Calculated properties

According to DFT (PBE), SnGeS₂ [P4/mmm, no. 123] has a ΔHf of -0.29 eV per atom.
At the PET-OMAD-S (machine-learned potential) level, ZnHgPI [Pmm2, no. 25] ((001) in-plane biaxial strain of +2%, no out-of-plane cell relaxation) shows an elastic strain energy of 6.841 meV per atom and an average in-plane stress (tensile positive) of 1.869 GPa.
At the DFT (PBE) level, Ni₄Ti₄Si₇ [I4/mmm, no. 139] shows a net spin moment of 0.00 μB/atom.
At the DFT (PBEsol) level, CuAl₂ [P3̄m1, no. 164] (+2% (0001) biaxial strain) shows a lowest q = 0 optical phonon frequency ν_opt (minus sign if imaginary) of 159.4 cm⁻¹.
According to DFT (PBE), CuCo2Ge2 [Pmma] (-0.8% biaxial strain in the (100) plane) has a DOS within ~0.2 eV of EF of 0.581 states/eV per atom, a spin polarization around the Fermi energy of -10.99 %, a max. atomic spin moment ms of 0.372 μ_B, an elastic strain energy of 1.664 meV per atom and an average in-plane stress (tensile positive) of -2.558 GPa.
At the GW (G0W0 from PBE) level, AlGaIn₂N₄ [Cm, no. 8] (under uniaxial strain of +2% in the [100] direction) shows a calculated bandgap energy of 1.30 eV.
According to PET-OMat-S (machine-learned potential), B2 AuMg (-1.5% (111) biaxial strain) has an elastic strain energy of 4.203 meV per atom and an average in-plane stress (tensile positive) of -2.538 GPa.
At the PET-OMat-S (machine-learned potential) level, CaAgCoAs2 [I-4m2] (-0.75% biaxial strain in the (110) plane) (remark: not the ground state) shows an elastic strain energy of 0.564 meV per atom and an average in-plane stress (tensile positive) of -0.620 GPa.
According to DFT (PBEsol), GaIn₂P₂As [P3m1, no. 156] has a calculated bandgap energy of 0.35 eV.
According to r2SCAN meta-GGA, B1 GeC (+1.5% (001) biaxial strain) has a crystal density of 6.725 g/cm³, an average distance from each atom to its closest neighbor of 2.146 Å, a minimum first-shell distance around C of 2.146 Å, a longest C bond length in the first coordination shell of 2.207 Å and a lattice strain Δd/d0 of the (001) planes of -1.299 %.
According to HSE06 hybrid DFT, OsSbS [P2₁/c, no. 14] has a calculated Eg (direct) of 2.152 eV. When it is measured, the band gap is 1.2 eV (thermal gap, from data above 700 K, resistivity vs temperature).
At the PBE+D3(BJ) level, CuAsCl4 [C2/m] shows a me* of 0.70 m₀.
At the SCAN level, rock-salt NdS (under uniaxial strain of -1.2% in the [001] direction) shows a DOS within ~0.2 eV of EF of 1.149 states/eV per atom, an avg. Fermi velocity vF of 2.481 10⁵ m/s, a spin polarization around the Fermi energy of 75.45 % and a max. atomic spin moment ms of 3.020 μ_B.
According to PET-OMat-S (machine-learned potential), Ga₇P₂As₅ [R3m, no. 160] has a mean atomic volume of 22.9 Å³ per atom.
At the DFT (PBEsol) level, CsCl-type MgPd [Pm-3m] shows a DOS within ~0.2 eV of EF of 0.427 states/eV per atom.
At the DFT (PBE) level, hexagonal diamond Si (under uniaxial strain of -1.2% in the [11̄00] direction) shows a calculated bandgap energy of 0.28 eV. In the lab, unstrained Si (4-layer polytype, P63/mmc) shows a band gap of 1.2 eV (optical transmission).
According to optB88-vdW, CrCuO₂ [R3̄m, no. 166] (under an applied pressure of 6 GPa) (remark: doubtful: the cell isn't fully relaxed) has a net spin moment of 0.19 μB/atom.
At the Stillinger-Weber (force field) level, 15R-ZnS [R3m] (+1.12% shear strain between [1-100] and [0001]) shows an elastic strain energy of 0.159 meV per atom and a shear stress σs of 0.234 GPa.
At the DFT (PBEsol) level, CsHg4As3 [P4/mmm] shows a DOS within ~0.2 eV of EF of 0.367 states/eV per atom.
According to MACE-MPA-0 (machine-learned potential), HfZrTi2O8 [Imm2] (+1.6% biaxial strain in the (001) plane) has an elastic strain energy of 5.719 meV per atom and an average in-plane stress (tensile positive) of 4.717 GPa.
According to DFT (PBE), CuRuTaTi [P4mm, no. 99] has a lowest q = 0 optical phonon frequency ν_opt (minus sign if imaginary) of 108.3 cm⁻¹.
At the DFT (PBE) level, VSe [P6₃/mmc, no. 194] (remark: not the ground state) shows a mean atomic volume of 17.8 Å³ per atom. In the lab, it shows a volume of 16.59 Å³/atom (diffraction).
According to DFT (PBEsol), TiVN2 [Pmm2] (+2% biaxial strain in the (010) plane) has a DOS within ~0.2 eV of EF of 0.812 states/eV per atom, an avg. Fermi velocity vF of 2.050 10⁵ m/s, an elastic strain energy of 15.06 meV per atom and an average in-plane stress (tensile positive) of 13.76 GPa.
According to DFT (PBE), Ti₂BiLiO₆ [Pmm2, no. 25] (under uniaxial strain of +1.2% in the [100] direction) has a lattice parameter along the a axis of 3.764 Å, a b lattice parameter of 7.557 Å, a unit-cell edge length c of 4.836 Å, a crystal density of 4.920 g/cm³, an average distance from each atom to its closest neighbor of 1.919 Å and a minimum first-shell distance around Li of 1.993 Å.
At the r2SCAN meta-GGA level, InZn₃ [I4/mmm, no. 139] shows a DOS within ~0.2 eV of EF of 0.283 states/eV per atom and an avg. Fermi velocity vF of 15.97 10⁵ m/s.
According to PBE+D3(BJ), SnZnO₂ [P4mm, no. 99] (remark: without LO-TO splitting) has a highest Γ-point phonon frequency of 518 cm⁻¹.
At the PW91 level, rock-salt LiCl (under an applied pressure of 12 GPa) shows a calculated Eg (direct) of 7.712 eV. Experimentally, LiCl (Fm-3m) at ambient pressure has a band gap of 9.4 eV.
At the DFT (PBEsol) level, InScY₂N₄ [R3m, no. 160] (-3% (0001) biaxial strain) shows a lattice strain Δd/d0 of the (0001) planes of 1.700 %.
According to rVV10, RuPBr [P6̄m2, no. 187] has a net spin moment of 0.63 μB/atom.
At the WC level, Li2FeTe2 [P-4m2] (remark: not the ground state) shows a DOS within ~0.2 eV of EF of 0.982 states/eV per atom, a spin polarization around the Fermi energy of -96.63 % and a max. atomic spin moment ms of 3.304 μ_B.
According to DFT (PBE), a nanosheet of Ta₃S₅Te (+2% equibiaxial in-plane strain) (remark: doubtful) has a WF of 5.19 eV.
According to r2SCAN meta-GGA, elpasolite YLiCs₂Cl₆ (under uniaxial strain of +1% in the [110] direction) (remark: without LO-TO splitting) has a highest Γ-point phonon frequency of 280 cm⁻¹.